Computed values

Within GGA-PBE, cubic gallium phosphide is found to have a cell volume per atom of 20.9 Å3/atom. Experimentally, it has a volume of 20.24 Å³/atom (diffraction). A neutral Cu interstitial in SnOS [P213] (24-atom cell, from the pure elements) was studied in PET-OMAD-S (machine-learned potential), where its ΔE_f equals 0.89 eV. The (10-10) surface of SiC [P63/mmc] (9.9 Å film) was studied in GGA-PBEsol, where its electronic DOS in a window of about ±0.2 eV centered on the Fermi energy equals 0.407 states/eV per atom. Within GLLB-SC, BiSbI6 [P312] is found to have a harmonic average of the effective mass of holes over crystal directions of 0.838 m0. The (11-20) surface of Ge5Si2C [P3m1] (7.5 Å thick film) was studied in DFT-LDA (remark: doubtful: the gap is so narrow that the bands may be crossed or inverted), where its computed bandgap energy equals 0.12 eV. A neutral carbon self-interstitial (C(i)) in HfSi4C5 [I-4] (pure-element reservoirs, 40-atom supercell) was studied in vdW-DF-cx (remark: doubtful: it includes the strain energy of another functional's geometry), where its ΔE_f equals 4.38 eV. Within PW91, MnBi2Se2Te2 [R-3m] is found to have a computed bandgap energy of 0.70 eV. Within GGA-PBE, the (10-10) surface of TiMoN2 [P-3m1] (5.0 Å thick film) is found to have an electronic DOS in a window of about ±0.2 eV centered on the Fermi energy of 0.532 states/eV per atom. Within DFT-LDA, the (100) surface of HfMoN2 [Pnnm] (5.0 Å thick film) is found to have a vacuum work function of 4.11 eV. Within DFT-LDA, the (100) surface of CoNiSi2 [Pmn21] (9.4 Å film) is found to have a vacuum work function of 4.76 eV. Within GGA-PBE, a neutral aluminum monovacancy (V(Al)) in γ-titanium aluminide (32-site supercell) is found to have an electronic DOS in a window of about ±0.4 eV centered on the Fermi energy of 0.935 states/eV per atom. Within RPBE, Mo2STe3 [P3m1] is found to have a computed largest gap near E_F of 0.260 eV and a computed energy of the lowest unoccupied state relative to the highest occupied state of 0.260 eV. Bismuth at the germanium position (Bi(Ge)) in quartz-type germanium dioxide (16.7% Bi-doped) was studied in GGA-PBEsol, where its computed largest gap near E_F equals 2.287 eV and its computed energy of the lowest unoccupied state relative to the highest occupied state equals 0.240 eV. Measurements on undoped GeO2 (hexagonal, quartz type, P3121) find a band gap of 6.6 eV. Within PBE+D3, the (100) surface of Al3PAs2 [I-4m2] (5.9 Å thick film) (remark: doubtful: it includes the strain energy of another functional's geometry) is found to have a surface formation energy of 0.99 J/m2. Within WC, a neutral germanium monovacancy (V(Ge)) in SnGeSSe [R3m] (pure-element reservoirs, 28-atom supercell) (remark: doubtful: it includes the strain energy of another functional's geometry) is found to have a ΔE_f of 0.74 eV. Within r²SCAN, LaRh3B2 [P6/mmm] is found to have a cell length a of 5.488 Å and a c-axis length of 3.139 Å. In the lab, it shows a = 5.483, c = 3.141 Å (diffraction).